Formula  Space group  Case  Theory  Calculated band gap Eg [eV]  experiment
manganese thiophosphate  C2/m, monoclinic  under uniaxial strain of -3% in the [100] direction  rev-vdW-DF2  0.92  unstrained MnPS3 (C2/m): band gap 3.0 eV
zinc-blende aluminium nitride  -  +2% biaxial strain parallel to (111)  WC  3.02  unstrained AlN (zinc blende, F-43m): band gap 5.34 eV (indirect)
TeMoO6  P4/n  on the lattice of WMoO6  hybrid DFT (HSE06)  1.73  -
SrAl2PbO6  Imm2, orthorhombic  -  HSEsol  1.29  -
HfZr3O8  P1, triclinic  -3% biaxial strain parallel to (001)  HSE06@PBE  5.90  -
Ni2PtPd  C2/m, monoclinic  -3% biaxial strain parallel to (001)  DFT-PBEsol  0.00  -
BST 50/50  Imm2, orthorhombic  +1.5% biaxial strain parallel to (001)  WC  2.03  Ba0.5Sr0.5TiO3 (alloy, Pm-3m): optical gap 3.96 eV (film)
Al3GaN4  P3m1, trigonal  -  DFT-PBEsol  3.11  Al0.75Ga0.25N (alloy, wurtzite, P63mc): band gap 5.25 eV (film, 300 K, deep-UV photoluminescence)